Q: What does a learned potential, harmonic, on a structure that the potential relaxed and DFT didn't give for HfAl2 [P6_3/mmc, #194]?
A: The MLIP-predicted lowest ω_opt(Γ) (< 0 if imaginary) is 95 cm⁻¹, the MLIP highest zone-center phonon frequency without the non-analytical correction is 492 cm⁻¹, the phonon ω_min over cell-doubling q (ML potential, < 0 if imaginary) is 62 cm⁻¹, the most negative phonon frequency (MLIP, 0 if no imaginary modes) is 0 cm⁻¹, the phonon ω_max (MLIP) is 492 cm⁻¹ and the mean phonon frequency ⟨ω⟩ (MLIP) is 225 cm⁻¹.

Task: estimate the a learned potential, harmonic, on a structure that the potential relaxed and DFT didn't result for niccolite (NiAs) (element: Ni).
Answer: MLIP-predicted lowest ω_opt(Γ) (< 0 if imaginary) 135 cm⁻¹, MLIP highest zone-center phonon frequency without the non-analytical correction 296 cm⁻¹, phonon ω_min over cell-doubling q (ML potential, < 0 if imaginary) 61 cm⁻¹, most negative phonon frequency (MLIP, 0 if no imaginary modes) 0 cm⁻¹, phonon ω_max (MLIP) 317 cm⁻¹ and mean phonon frequency ⟨ω⟩ (MLIP) 175 cm⁻¹

Q: What does a learned potential, harmonic, on a structure that the potential relaxed and DFT didn't give for Mg3ZnO4 [Cm]?
A: The MLIP-predicted lowest ω_opt(Γ) (< 0 if imaginary) is 145 cm⁻¹, the MLIP highest zone-center phonon frequency without the non-analytical correction is 572 cm⁻¹, the phonon ω_min over cell-doubling q (ML potential, < 0 if imaginary) is 97 cm⁻¹, the most negative phonon frequency (MLIP, 0 if no imaginary modes) is 0 cm⁻¹, the phonon ω_max (MLIP) is 741 cm⁻¹ and the mean phonon frequency ⟨ω⟩ (MLIP) is 393 cm⁻¹.

Task: estimate the a learned potential, harmonic, on a structure that the potential relaxed and DFT didn't result for Ba2TiOF6 [Cc, #9].
Answer: MLIP-predicted lowest ω_opt(Γ) (< 0 if imaginary) 67 cm⁻¹, MLIP highest zone-center phonon frequency without the non-analytical correction 962 cm⁻¹, phonon ω_min over cell-doubling q (ML potential, < 0 if imaginary) 43 cm⁻¹, most negative phonon frequency (MLIP, 0 if no imaginary modes) 0 cm⁻¹, phonon ω_max (MLIP) 968 cm⁻¹ and mean phonon frequency ⟨ω⟩ (MLIP) 262 cm⁻¹

Task: estimate the a learned potential, harmonic, on a structure that the potential relaxed and DFT didn't result for Sr3Sc2O5I2 [I4/mmm, #139].
Answer: MLIP-predicted lowest ω_opt(Γ) (< 0 if imaginary) -15 cm⁻¹, MLIP highest zone-center phonon frequency without the non-analytical correction 784 cm⁻¹, phonon ω_min over cell-doubling q (ML potential, < 0 if imaginary) -63 cm⁻¹, most negative phonon frequency (MLIP, 0 if no imaginary modes) -63 cm⁻¹ and phonon ω_max (MLIP) 837 cm⁻¹

Q: What does a learned potential, harmonic, on a structure that the potential relaxed and DFT didn't give for Ca4MnTe5 [I-4, #82]?
A: The MLIP-predicted lowest ω_opt(Γ) (< 0 if imaginary) is 43 cm⁻¹, the MLIP highest zone-center phonon frequency without the non-analytical correction is 199 cm⁻¹, the phonon ω_min over cell-doubling q (ML potential, < 0 if imaginary) is 23 cm⁻¹, the most negative phonon frequency (MLIP, 0 if no imaginary modes) is 0 cm⁻¹, the phonon ω_max (MLIP) is 223 cm⁻¹ and the mean phonon frequency ⟨ω⟩ (MLIP) is 124 cm⁻¹.

Q: What does a learned potential, harmonic, on a structure that the potential relaxed and DFT didn't give for ZnCN2 [R-3m]?
A: The MLIP-predicted lowest ω_opt(Γ) (< 0 if imaginary) is 183 cm⁻¹, the MLIP highest zone-center phonon frequency without the non-analytical correction is 2058 cm⁻¹, the phonon ω_min over cell-doubling q (ML potential, < 0 if imaginary) is 37 cm⁻¹, the most negative phonon frequency (MLIP, 0 if no imaginary modes) is 0 cm⁻¹, the phonon ω_max (MLIP) is 2321 cm⁻¹ and the mean phonon frequency ⟨ω⟩ (MLIP) is 546 cm⁻¹.

In experiments on Sr2NiWO6 (I4/m), the highest zone-centre phonon is 850 cm⁻¹ (powder, Raman).
Q: What does a learned potential, harmonic, on a structure that the potential relaxed and DFT didn't give for tetragonal Sr2NiWO6?
A: The MLIP-predicted lowest ω_opt(Γ) (< 0 if imaginary) is 37 cm⁻¹, the MLIP highest zone-center phonon frequency without the non-analytical correction is 863 cm⁻¹, the phonon ω_min over cell-doubling q (ML potential, < 0 if imaginary) is 27 cm⁻¹, the most negative phonon frequency (MLIP, 0 if no imaginary modes) is 0 cm⁻¹, the phonon ω_max (MLIP) is 863 cm⁻¹ and the mean phonon frequency ⟨ω⟩ (MLIP) is 328 cm⁻¹.

Q: What does a learned potential, harmonic, on a structure that the potential relaxed and DFT didn't give for Ag2AsSe3 [Imm2, #44]?
A: The MLIP-predicted lowest ω_opt(Γ) (< 0 if imaginary) is 32 cm⁻¹, the MLIP highest zone-center phonon frequency without the non-analytical correction is 278 cm⁻¹, the phonon ω_min over cell-doubling q (ML potential, < 0 if imaginary) is -41 cm⁻¹, the most negative phonon frequency (MLIP, 0 if no imaginary modes) is -41 cm⁻¹ and the phonon ω_max (MLIP) is 290 cm⁻¹.

Q: What does a learned potential, harmonic, on a structure that the potential relaxed and DFT didn't give for Zr2GeN [P6_3/mmc, #194] (element: Ge)?
A: The MLIP-predicted lowest ω_opt(Γ) (< 0 if imaginary) is 86 cm⁻¹, the MLIP highest zone-center phonon frequency without the non-analytical correction is 529 cm⁻¹, the phonon ω_min over cell-doubling q (ML potential, < 0 if imaginary) is 51 cm⁻¹, the most negative phonon frequency (MLIP, 0 if no imaginary modes) is 0 cm⁻¹, the phonon ω_max (MLIP) is 529 cm⁻¹ and the mean phonon frequency ⟨ω⟩ (MLIP) is 256 cm⁻¹.

Task: estimate the a learned potential, harmonic, on a structure that the potential relaxed and DFT didn't result for BaMg3Hg2 [C2/m].
Answer: MLIP-predicted lowest ω_opt(Γ) (< 0 if imaginary) 35 cm⁻¹, MLIP highest zone-center phonon frequency without the non-analytical correction 262 cm⁻¹, phonon ω_min over cell-doubling q (ML potential, < 0 if imaginary) 19 cm⁻¹, most negative phonon frequency (MLIP, 0 if no imaginary modes) 0 cm⁻¹, phonon ω_max (MLIP) 269 cm⁻¹ and mean phonon frequency ⟨ω⟩ (MLIP) 120 cm⁻¹

Q: What does a learned potential, harmonic, on a structure that the potential relaxed and DFT didn't give for BiCoTeO6 [P-31c]?
A: The MLIP-predicted lowest ω_opt(Γ) (< 0 if imaginary) is 78 cm⁻¹, the MLIP highest zone-center phonon frequency without the non-analytical correction is 724 cm⁻¹, the phonon ω_min over cell-doubling q (ML potential, < 0 if imaginary) is 43 cm⁻¹, the most negative phonon frequency (MLIP, 0 if no imaginary modes) is 0 cm⁻¹, the phonon ω_max (MLIP) is 740 cm⁻¹ and the mean phonon frequency ⟨ω⟩ (MLIP) is 394 cm⁻¹.

Q: What does a learned potential, harmonic, on a structure that the potential relaxed and DFT didn't give for ZrNi4Pt [F-43m]?
A: The MLIP-predicted lowest ω_opt(Γ) (< 0 if imaginary) is 125 cm⁻¹, the MLIP highest zone-center phonon frequency without the non-analytical correction is 387 cm⁻¹, the phonon ω_min over cell-doubling q (ML potential, < 0 if imaginary) is 89 cm⁻¹, the most negative phonon frequency (MLIP, 0 if no imaginary modes) is 0 cm⁻¹, the phonon ω_max (MLIP) is 387 cm⁻¹ and the mean phonon frequency ⟨ω⟩ (MLIP) is 188 cm⁻¹.

Task: estimate the a learned potential, harmonic, on a structure that the potential relaxed and DFT didn't result for Ta2Al4C5 [R-3m, #166].
Answer: MLIP-predicted lowest ω_opt(Γ) (< 0 if imaginary) 107 cm⁻¹, MLIP highest zone-center phonon frequency without the non-analytical correction 852 cm⁻¹, phonon ω_min over cell-doubling q (ML potential, < 0 if imaginary) 42 cm⁻¹, most negative phonon frequency (MLIP, 0 if no imaginary modes) 0 cm⁻¹, phonon ω_max (MLIP) 900 cm⁻¹ and mean phonon frequency ⟨ω⟩ (MLIP) 449 cm⁻¹

Task: estimate the a learned potential, harmonic, on a structure that the potential relaxed and DFT didn't result for Ti3Os2Zn [P4/mmm] (element: Ti).
Answer: MLIP-predicted lowest ω_opt(Γ) (< 0 if imaginary) 110 cm⁻¹, MLIP highest zone-center phonon frequency without the non-analytical correction 354 cm⁻¹, phonon ω_min over cell-doubling q (ML potential, < 0 if imaginary) 56 cm⁻¹, most negative phonon frequency (MLIP, 0 if no imaginary modes) 0 cm⁻¹, phonon ω_max (MLIP) 368 cm⁻¹ and mean phonon frequency ⟨ω⟩ (MLIP) 205 cm⁻¹

Task: estimate the a learned potential, harmonic, on a structure that the potential relaxed and DFT didn't result for ferrous pseudobrookite (FeTi2O5).
Answer: MLIP-predicted lowest ω_opt(Γ) (< 0 if imaginary) 100 cm⁻¹, MLIP highest zone-center phonon frequency without the non-analytical correction 778 cm⁻¹, phonon ω_min over cell-doubling q (ML potential, < 0 if imaginary) 62 cm⁻¹, most negative phonon frequency (MLIP, 0 if no imaginary modes) 0 cm⁻¹, phonon ω_max (MLIP) 869 cm⁻¹ and mean phonon frequency ⟨ω⟩ (MLIP) 379.5 cm⁻¹

Task: estimate the a learned potential, harmonic, on a structure that the potential relaxed and DFT didn't result for Hf3ZrC4 [Pm-3m, #221] (element: Hf).
Answer: MLIP-predicted lowest ω_opt(Γ) (< 0 if imaginary) 152 cm⁻¹, MLIP highest zone-center phonon frequency without the non-analytical correction 588 cm⁻¹, phonon ω_min over cell-doubling q (ML potential, < 0 if imaginary) 112 cm⁻¹, most negative phonon frequency (MLIP, 0 if no imaginary modes) 0 cm⁻¹, phonon ω_max (MLIP) 701 cm⁻¹ and mean phonon frequency ⟨ω⟩ (MLIP) 371 cm⁻¹

Q: What does a learned potential, harmonic, on a structure that the potential relaxed and DFT didn't give for NaMgBO3 [C2/c, #15]?
A: The MLIP-predicted lowest ω_opt(Γ) (< 0 if imaginary) is 74 cm⁻¹, the MLIP highest zone-center phonon frequency without the non-analytical correction is 1282 cm⁻¹, the phonon ω_min over cell-doubling q (ML potential, < 0 if imaginary) is 10 cm⁻¹, the most negative phonon frequency (MLIP, 0 if no imaginary modes) is 0 cm⁻¹, the phonon ω_max (MLIP) is 1449 cm⁻¹ and the mean phonon frequency ⟨ω⟩ (MLIP) is 484 cm⁻¹.

Task: estimate the a learned potential, harmonic, on a structure that the potential relaxed and DFT didn't result for Ba2Mg(BO3)2 [R-3m, #166].
Answer: MLIP-predicted lowest ω_opt(Γ) (< 0 if imaginary) 62 cm⁻¹, MLIP highest zone-center phonon frequency without the non-analytical correction 1242 cm⁻¹, phonon ω_min over cell-doubling q (ML potential, < 0 if imaginary) 47 cm⁻¹, most negative phonon frequency (MLIP, 0 if no imaginary modes) 0 cm⁻¹, phonon ω_max (MLIP) 1362 cm⁻¹ and mean phonon frequency ⟨ω⟩ (MLIP) 466 cm⁻¹

Task: estimate the a learned potential, harmonic, on a structure that the potential relaxed and DFT didn't result for Fe2P2O7 [P-1, #2].
Answer: MLIP-predicted lowest ω_opt(Γ) (< 0 if imaginary) 76 cm⁻¹, MLIP highest zone-center phonon frequency without the non-analytical correction 1153 cm⁻¹, phonon ω_min over cell-doubling q (ML potential, < 0 if imaginary) -30 cm⁻¹, most negative phonon frequency (MLIP, 0 if no imaginary modes) -30 cm⁻¹ and phonon ω_max (MLIP) 1232 cm⁻¹

Task: estimate the a learned potential, harmonic, on a structure that the potential relaxed and DFT didn't result for WGeAs [C2/m].
Answer: MLIP-predicted lowest ω_opt(Γ) (< 0 if imaginary) 123 cm⁻¹, MLIP highest zone-center phonon frequency without the non-analytical correction 285 cm⁻¹, phonon ω_min over cell-doubling q (ML potential, < 0 if imaginary) 65 cm⁻¹, most negative phonon frequency (MLIP, 0 if no imaginary modes) 0 cm⁻¹, phonon ω_max (MLIP) 288 cm⁻¹ and mean phonon frequency ⟨ω⟩ (MLIP) 184 cm⁻¹

Q: What does a learned potential, harmonic, on a structure that the potential relaxed and DFT didn't give for Ge4Se3S [Pmn2_1, #31]?
A: The MLIP-predicted lowest ω_opt(Γ) (< 0 if imaginary) is -67 cm⁻¹, the MLIP highest zone-center phonon frequency without the non-analytical correction is 218 cm⁻¹, the phonon ω_min over cell-doubling q (ML potential, < 0 if imaginary) is -45 cm⁻¹, the most negative phonon frequency (MLIP, 0 if no imaginary modes) is -67 cm⁻¹ and the phonon ω_max (MLIP) is 265 cm⁻¹.

Task: estimate the a learned potential, harmonic, on a structure that the potential relaxed and DFT didn't result for LiRu2Si [Fm-3m, #225].
Answer: MLIP-predicted lowest ω_opt(Γ) (< 0 if imaginary) 185 cm⁻¹, MLIP highest zone-center phonon frequency without the non-analytical correction 516 cm⁻¹, phonon ω_min over cell-doubling q (ML potential, < 0 if imaginary) 84 cm⁻¹, most negative phonon frequency (MLIP, 0 if no imaginary modes) 0 cm⁻¹, phonon ω_max (MLIP) 519 cm⁻¹ and mean phonon frequency ⟨ω⟩ (MLIP) 277 cm⁻¹

Q: What does a learned potential, harmonic, on a structure that the potential relaxed and DFT didn't give for Ba3AsP2 [P-62m, #189]?
A: The MLIP-predicted lowest ω_opt(Γ) (< 0 if imaginary) is 69 cm⁻¹, the MLIP highest zone-center phonon frequency without the non-analytical correction is 356 cm⁻¹, the phonon ω_min over cell-doubling q (ML potential, < 0 if imaginary) is 46 cm⁻¹, the most negative phonon frequency (MLIP, 0 if no imaginary modes) is 0 cm⁻¹, the phonon ω_max (MLIP) is 358 cm⁻¹ and the mean phonon frequency ⟨ω⟩ (MLIP) is 137 cm⁻¹.

Task: estimate the a learned potential, harmonic, on a structure that the potential relaxed and DFT didn't result for Y2CuGe3 [Fmmm, #69].
Answer: MLIP-predicted lowest ω_opt(Γ) (< 0 if imaginary) 46 cm⁻¹, MLIP highest zone-center phonon frequency without the non-analytical correction 303 cm⁻¹, phonon ω_min over cell-doubling q (ML potential, < 0 if imaginary) 53 cm⁻¹, most negative phonon frequency (MLIP, 0 if no imaginary modes) 0 cm⁻¹, phonon ω_max (MLIP) 305 cm⁻¹ and mean phonon frequency ⟨ω⟩ (MLIP) 158 cm⁻¹

Task: estimate the a learned potential, harmonic, on a structure that the potential relaxed and DFT didn't result for In3GaO6 [R-3, #148].
Answer: MLIP-predicted lowest ω_opt(Γ) (< 0 if imaginary) 106 cm⁻¹, MLIP highest zone-center phonon frequency without the non-analytical correction 698 cm⁻¹, phonon ω_min over cell-doubling q (ML potential, < 0 if imaginary) 77 cm⁻¹, most negative phonon frequency (MLIP, 0 if no imaginary modes) 0 cm⁻¹, phonon ω_max (MLIP) 702 cm⁻¹ and mean phonon frequency ⟨ω⟩ (MLIP) 352 cm⁻¹

Task: estimate the a learned potential, harmonic, on a structure that the potential relaxed and DFT didn't result for sudburyite (PdSb) [P63/mmc].
Answer: MLIP-predicted lowest ω_opt(Γ) (< 0 if imaginary) 97 cm⁻¹, MLIP highest zone-center phonon frequency without the non-analytical correction 207 cm⁻¹, phonon ω_min over cell-doubling q (ML potential, < 0 if imaginary) 41 cm⁻¹, most negative phonon frequency (MLIP, 0 if no imaginary modes) 0 cm⁻¹, phonon ω_max (MLIP) 225 cm⁻¹ and mean phonon frequency ⟨ω⟩ (MLIP) 123 cm⁻¹

Task: estimate the a learned potential, harmonic, on a structure that the potential relaxed and DFT didn't result for CrTiSbO6 [P-421m].
Answer: MLIP-predicted lowest ω_opt(Γ) (< 0 if imaginary) 114 cm⁻¹, MLIP highest zone-center phonon frequency without the non-analytical correction 830 cm⁻¹, phonon ω_min over cell-doubling q (ML potential, < 0 if imaginary) 72 cm⁻¹, most negative phonon frequency (MLIP, 0 if no imaginary modes) 0 cm⁻¹, phonon ω_max (MLIP) 857 cm⁻¹ and mean phonon frequency ⟨ω⟩ (MLIP) 421 cm⁻¹

Q: What does a learned potential, harmonic, on a structure that the potential relaxed and DFT didn't give for Dy3GaO6 [Cmc21]?
A: The MLIP-predicted lowest ω_opt(Γ) (< 0 if imaginary) is 76 cm⁻¹, the MLIP highest zone-center phonon frequency without the non-analytical correction is 676 cm⁻¹, the phonon ω_min over cell-doubling q (ML potential, < 0 if imaginary) is 61 cm⁻¹, the most negative phonon frequency (MLIP, 0 if no imaginary modes) is 0 cm⁻¹, the phonon ω_max (MLIP) is 678 cm⁻¹ and the mean phonon frequency ⟨ω⟩ (MLIP) is 323 cm⁻¹.

Task: estimate the a learned potential, harmonic, on a structure that the potential relaxed and DFT didn't result for V5O12 [P21/c].
Answer: MLIP-predicted lowest ω_opt(Γ) (< 0 if imaginary) 39 cm⁻¹, MLIP highest zone-center phonon frequency without the non-analytical correction 1045 cm⁻¹, phonon ω_min over cell-doubling q (ML potential, < 0 if imaginary) 9 cm⁻¹, most negative phonon frequency (MLIP, 0 if no imaginary modes) 0 cm⁻¹, phonon ω_max (MLIP) 1046 cm⁻¹ and mean phonon frequency ⟨ω⟩ (MLIP) 405 cm⁻¹

Q: What does a learned potential, harmonic, on a structure that the potential relaxed and DFT didn't give for Ba2Au17 [R-3m, #166] (element: Ba)?
A: The MLIP-predicted lowest ω_opt(Γ) (< 0 if imaginary) is 30 cm⁻¹, the MLIP highest zone-center phonon frequency without the non-analytical correction is 183 cm⁻¹, the phonon ω_min over cell-doubling q (ML potential, < 0 if imaginary) is 23 cm⁻¹, the most negative phonon frequency (MLIP, 0 if no imaginary modes) is 0 cm⁻¹, the phonon ω_max (MLIP) is 195 cm⁻¹ and the mean phonon frequency ⟨ω⟩ (MLIP) is 89 cm⁻¹.

Task: estimate the a learned potential, harmonic, on a structure that the potential relaxed and DFT didn't result for K2MnF6 [Fm-3m, #225].
Answer: MLIP-predicted lowest ω_opt(Γ) (< 0 if imaginary) 53 cm⁻¹, MLIP highest zone-center phonon frequency without the non-analytical correction 645 cm⁻¹, phonon ω_min over cell-doubling q (ML potential, < 0 if imaginary) 46 cm⁻¹, most negative phonon frequency (MLIP, 0 if no imaginary modes) 0 cm⁻¹, phonon ω_max (MLIP) 705 cm⁻¹ and mean phonon frequency ⟨ω⟩ (MLIP) 275 cm⁻¹